Crystal & Symmetry & Case & Functional & Remark & Result & experiment \\
\hline
Cd$_{4}$AsSe$_{2}$I & I$\bar{4}$2m, no. 121 & - & r2SCAN meta-GGA & - & theoretical maximum gap around the Fermi energy 0.850 eV; theoretical energy gap between occupied and unoccupied states 0.850 eV & - \\
NbCoAl$_{5}$ & P4/mmm, no. 123 & Nb$_{Co}^{×}$, relative to the pure elements, supercell of 28 atoms & MACE-MPA-0 (machine-learned potential) & - & formation enthalpy 3.23 eV & - \\
Pt$_{5}$Sn & Cmmm, no. 65 & Vac$_{Pt}^{×}$ (site 2 of 3), supercell size: 36 atoms & GGA-PBEsol & - & D(E) averaged from about 0.4 eV below to about 0.4 eV above E$_{F}$ 0.775 states/eV per atom & - \\
1T-TiSe$_{2}$ & P$\bar{3}$m1, no. 164 & - & DFT-LDA & - & D(E) averaged from about 0.4 eV below to about 0.4 eV above E$_{F}$ 0.374 states/eV per atom & - \\
BaAg$_{2}$GeS$_{4}$ (001) & I222, no. 23 & t$_{film}$ = 11.9 Å & HSE06 hybrid DFT & - & average nearest-neighbor distance 2.428 Å; film thickness (nucleus to nucleus) 10.79 Å; minimum interatomic distance 2.217 Å & - \\
Hf$_{3}$Pd$_{4}$Ge$_{2}$Si$_{2}$ & C2/m, no. 12 & - & r2SCAN meta-GGA & - & D(E) averaged from about 0.4 eV below to about 0.4 eV above E$_{F}$ 0.294 states/eV per atom & - \\
Hf$_{3}$InN$_{2}$ & P6$_{3}$/mmc, no. 194 & Bi$_{In}$, 1 out of 6 & MS-PBEl & - & D(E) averaged from about 0.4 eV below to about 0.4 eV above E$_{F}$ 0.333 states/eV per atom & - \\
Pt5In & Cmmm & - & optB88-vdW & - & D(E) averaged from about 0.2 eV below to about 0.2 eV above E$_{F}$ 0.933 states/eV per atom & - \\
Fe$_{2}$AlB$_{2}$ & P4/mbm, no. 127 & Pb$_{Al}$, 1 out of 6 & DFT-LDA & doubtful: it includes the strain energy of another functional's geometry & substitutional energy 5.62 eV & - \\
NaO$_{2}$Cl (001) & C2/c, no. 15 & t$_{film}$ = 11.4 Å & HISS & - & ionization potential (IP) 6.45 eV & - \\
Cu$_{4}$MnTe$_{4}$ & I$\bar{4}$2m, no. 121 & - & PET-OMat-S (machine-learned potential) & - & C$_{44}$ 19.42 GPa; Γ-point frequency of the computational cell's topmost phonon branch 197.3 1/cm; ν$_{VRH}$ 0.359; polycrystalline longitudinal elastic wave velocity v$_{l}$ 3.378 km s⁻¹; S-wave velocity of the polycrystalline material 1.586 km s⁻¹; θ$_{D}$ from elastic constants 185.1 K & - \\
IrCo$_{2}$NiGa$_{4}$ (11$\bar{2}$0) & R$\bar{3}$m, no. 166 & t$_{film}$ = 6.2 Å & HISS & - & theoretical band gap 0.00 eV & - \\
Ba4Zn2In & R-3m & - & HSE06 hybrid DFT & - & theoretical band gap 0.00 eV & - \\
CrB-type NdPt & - & - & GGA-PBEsol & - & D(E) averaged from about 0.2 eV below to about 0.2 eV above E$_{F}$ 2.623 states/eV per atom; avg. Fermi velocity v$_{F}$ 1.175 10⁵ m/s; electron spin polarization in an energy window around E$_{F}$ 81.11 %; highest spin moment of any atom 3.231 μB & ordered moment 2.34 μB (for Nd, give or take 0.2, at 4.2 K, by neutron diffraction, on a polycrystal) \\
SrTiVO5 & C2/c & neutral Ti-on-V antisite, 32-atom cell & r2SCAN meta-GGA & - & D(E) averaged from about 0.4 eV below to about 0.4 eV above E$_{F}$ 0.165 states/eV per atom; electron spin polarization in an energy window around E$_{F}$ 85.79 %; net spin magnetic moment per cell 3 μB & - \\
PbHfO3 & R-3 & - & GGA-PBEsol & - & volume per atom 16.5 A^3/atom & PbHfO3 (Pbam): volume 13.97 Å³/atom (diffraction) \\
GeSiS$_{3}$ & P2$_{1}$/c, no. 14 & nanosheet, 2-layer & rVV10 & - & cleavage energy 0.38 J m-2 & - \\
Si$_{11}$C & Pmm2, no. 25 & Sn$_{Si}$ (site 5 of 7), 1 out of 44 & HSE06 hybrid DFT & doubtful: it includes the strain energy of another functional's geometry & substitutional energy 0.96 eV & - \\
Y$_{2}$AgNi$_{3}$Ge$_{4}$ & C222, no. 21 & Hf$_{Y}$, 1 out of 6 & DFT-LDA & - & D(E) averaged from about 0.4 eV below to about 0.4 eV above E$_{F}$ 0.474 states/eV per atom & - \\
BaNiPtP$_{3}$ & P2$_{1}$/c, no. 14 & - & GGA-PBEsol & - & volume per atom 20.9 A^3/atom & - \\
BaCa$_{2}$MgSnSiO$_{8}$ & P3, no. 143 & - & AM05 & doubtful & hole effective mass (harmonic mean over directions) 3.033 m_e & - \\
Sn$_{4}$S$_{7}$Te & Pm, no. 6 & Sn$_{S}^{×}$ (site 4 of 7), relative to the pure elements, supercell of 24 atoms & r²SCAN+D3(BJ) & - & formation enthalpy 1.99 eV & - \\
Ta2VC2 & - & (11-20) film, about 9 Å thick (on the ordered crystal's own axes), with Nb for the outermost Ta & r2SCAN meta-GGA & - & D(E) averaged from about 0.2 eV below to about 0.2 eV above E$_{F}$ 0.450 states/eV per atom; electron spin polarization in an energy window around E$_{F}$ 12.58 %; highest spin moment of any atom 0.252 μB & - \\
HgTlCl (100) & P4/nmm, no. 129 & t$_{film}$ = 8.7 Å & HSE06 hybrid DFT & - & theoretical band gap 1.93 eV & - \\